DFT results

With DFT-PBEsol, we obtain for beta-SiZr (under biaxial strain of +3% in the (010) plane) a density of states within about 0.2 eV of the Fermi level of 0.326 states/eV per atom, an energy relative to the unstrained cell of 30.79 meV/atom and a mean in-plane stress, positive in tension of 8.912 GPa.
With MACE-MPA-0 (machine-learned potential), we obtain for As2LaNiPd (space group I-4m2) (under biaxial strain of +0.5% in the (110) plane) a volume of 18.7 Å³ per atom.
With DFT-PBEsol, we obtain for HfSiGe2O8 (space group Cmm2) a volume of 9.8 Å³ per atom.
With MACE-MPA-0+D3(BJ) (machine-learned potential), we obtain for PtS5SeSn2 (space group P3m1) an energy of formation of -0.50 eV per atom.
Calculations on LaSn2Ge2 (space group P-3m1) with BEEF-vdW yield an energy of formation of -0.27 eV per atom.
Calculations on Cd4S2SeTe (space group I-42m) with DFT-HSE06 yield a computed smallest direct gap of 1.564 eV.
With DFT (LDA), we obtain for AuGaSn (space group F-43m) an energy of formation of -0.18 eV per atom.
Calculations on InGa2AsSb2 (space group I-4m2) with PET-MAD-S 1.6 (machine-learned potential) yield a bulk modulus of 50 GPa.
With DFT-HSE06, we obtain for Fe5W3 (space group P4/mmm) (remark: without LO-TO splitting) a top optical phonon of 319 cm⁻¹.
Calculations on Li2Na2SeTe (space group P4mm) with DFT-r2SCAN yield a density of 3.047 g/cm³, a mean distance to the nearest neighbour of 2.690 Å, a lattice constant a of 4.431 Å, a lattice constant c of 7.395 Å and a mean distance from the Li site to its first shell of neighbours of 3.382 Å.
With DFT-PBEsol, we obtain for AlInN2 (space group P-4m2) a lattice constant a of 3.293 Å, a lattice constant c of 4.698 Å, a density of 5.535 g/cm³, a mean distance to the nearest neighbour of 1.975 Å, a shortest distance from In to its first shell of neighbours of 2.135 Å and a longest distance from In to its first shell of neighbours of 2.135 Å.
Calculations on Mo5W3 (space group P4mm) with DFT (LDA) (remark: doubtful) yield a density of states within about 0.2 eV of the Fermi level of 0.531 states/eV per atom.
With DFT-r2SCAN, we obtain for AsF6NiRb (space group P3) (remark: doubtful) a mean electron mass of 7.92 electron masses.
With DFT-PBEsol, we obtain for N4Ti3 (space group R-3m) a lowest optical phonon at the zone centre (negative if imaginary) of -45.81 cm⁻¹.
With DFT-r2SCAN, we obtain for Mg2NSb (space group R-3m) (cell parameters taken from Mg2BiN) a computed band gap of 0.00 eV.
When K2S2Zn (Ibam) is measured, the optical gap is 3.9 eV (powder, diffuse reflectance). Calculations on K2S2Zn (space group Ibam) with r2SCAN+D4 yield a computed smallest direct gap of 3.222 eV.
With RPA@r2SCAN, we obtain for BPd2 (space group Pnnm) an energy of formation of -0.25 eV per atom.
Calculations on Cl6RbV (space group C2/m) with DFT-HSE06 yield a computed band gap of 2.07 eV.
Calculations on AlBi2Ga2P (space group I-4m2) with DFT-PBEsol yield an energy of formation of 0.01 eV per atom.
With GFN1-xTB (tight binding), we obtain for delta-NTi (under biaxial strain of +2.4% in the (111) plane) an energy relative to the unstrained cell of 13.19 meV/atom and a mean in-plane stress, positive in tension of 8.625 GPa.
Calculations on BrSbTe (space group P21/m) with HSE06+D3(BJ) yield a volume of 31.8 Å³ per atom.
With PET-OMat-S (machine-learned potential), we obtain for S2SeSr4Te (space group Cmmm) a volume of 31.3 Å³ per atom.
Calculations on Mg3O2Se (space group Immm) with DFT-r2SCAN yield a lowest optical phonon at the zone centre (negative if imaginary) of -202.7 cm⁻¹, a mean electronic relative permittivity of 4.137 and a long-wavelength refractive index (mean over directions) of 2.034.
With r2SCAN0+SOC, we obtain for Hg3MgS4 (space group I-42m) a computed band gap of 2.22 eV.
With DD-r2SCANH, we obtain for BaSrZr2O6 (space group I-42m) a computed band gap of 5.99 eV.
Calculations on In3Al2P4Sb (space group R3m) with DFT-HSE06 yield an energy of formation of -0.37 eV per atom.
In experiments on KNbO3 (P4mm), the volume is 12.98 Å³/atom (diffraction). Calculations on rhombohedral KNbO3 with PET-MAD-S 1.6 (machine-learned potential) yield a volume of 13.1 Å³ per atom.
Calculations on Cu4Zn2Sn2Se7S (space group P1) (at 1.5 GPa) with DFT-PBEsol yield a volume of 21.7 Å³ per atom.
Calculations on Cu2ScInW4O16 (space group C2) with DFT-PBEsol (remark: doubtful) yield a mean electronic relative permittivity of 8.761 and a long-wavelength refractive index (mean over directions) of 2.960.
With TM, we obtain for BrGaI (space group C2/m) a mean electron mass of 0.32 electron masses.
Calculations on Ba3O4Pt (space group I4/mmm) with DFT-r2SCAN (remark: without LO-TO splitting) yield a top optical phonon of 625 cm⁻¹.
When Mn0.50Zn0.50 (alloy, β1, CsCl type, Pm-3m) is measured, the ordered moment is 3.4 μB (for Mn, canted, total Mn moment, neutron diffraction). With WC, we obtain for CsCl-type MnZn a density of states within about 0.2 eV of the Fermi level of 0.774 states/eV per atom, a mean Fermi velocity of 3.208 10⁵ m/s, a spin polarisation near the Fermi level of -26.74 % and a largest spin moment on one atom of 3.159 μB.